{"formula": "monoclinic ordered AlP0.25As0.75", "sg": "Pm", "xc": "DFT (PBEsol)", "lowest zone-centre optic mode frequency (negative when imaginary) [cm^-1]": 68.91}
{"formula": "monoclinic AlBNSb", "sg": "Cm", "case": "-2.25% uniaxial deformation along [010]", "xc": "DFT (PBEsol)", "DOS within ~0.2 eV of EF [states/eV per atom]": 0.312}
{"formula": "PdBi2S6", "sg": "C2/m", "xc": "DFT-LDA", "formation energy from the elements [eV per atom]": -0.40}
{"formula": "rhombohedral W4Ta", "sg": "R-3m", "xc": "DFT (PBEsol)", "computed energy gap [eV]": 0.00}
{"formula": "LaB2C2", "sg": "P4/mbm", "case": "+1% biaxial strain in the (001) plane", "xc": "DFT (PBE)", "DOS within ~0.2 eV of EF [states/eV per atom]": 0.204, "strain energy [meV atom⁻¹]": 3.955, "mean biaxial stress (tension positive) [GPa]": 5.473}
{"formula": "monoclinic Hf2TiVO8", "sg": "C2/m", "case": "biaxially strained by -1.6% in the (001) plane", "xc": "PET-OMat-S (machine-learned potential)", "strain energy [meV atom⁻¹]": 5.624, "mean biaxial stress (tension positive) [GPa]": -4.940}
{"formula": "trigonal SrZn2P2", "sg": "P-3m1", "case": "+3% shear deformation between [11-20] and [0001]", "xc": "DFT-LDA", "remark": "doubtful", "average electron effective mass [m₀]": 0.31}
{"formula": "orthorhombic ordered InP0.4As0.6", "sg": "Imm2", "case": "biaxially strained by -0.75% in the (010) plane", "xc": "optB88-vdW", "computed energy gap [eV]": 0.00, "expt.": "InP0.4As0.6 (alloy, F-43m): band gap = 0.79 eV (film, 77 K, photoluminescence)"}
{"formula": "orthorhombic ordered Hf0.25Zr0.75O2", "sg": "Amm2", "case": "biaxially strained by +0.5% in the (010) plane", "xc": "r2SCAN meta-GGA", "remark": "doubtful", "hole conductivity effective mass (directional harmonic mean) [m₀]": 1.285}
{"formula": "hexagonal WS2 (tungsten disulfide)", "sg": "P6_3/mmc", "xc": "GLLB-SC", "hole conductivity effective mass (directional harmonic mean) [m₀]": 0.660, "expt.": "WS2 (single-layer 2H, P63/mmc): hole mass = 0.45 m_e (monolayer, doped, 85 K, ARPES)"}
{"formula": "HfZrN", "sg": "Cmmm", "case": "-2.4% biaxial strain in the (100) plane", "xc": "DFT (PBEsol)", "V/N [Å³/atom]": 14.9}
{"formula": "orthorhombic Cd2NbC2", "sg": "Imm2", "xc": "WC", "DOS within ~0.2 eV of EF [states/eV per atom]": 0.492}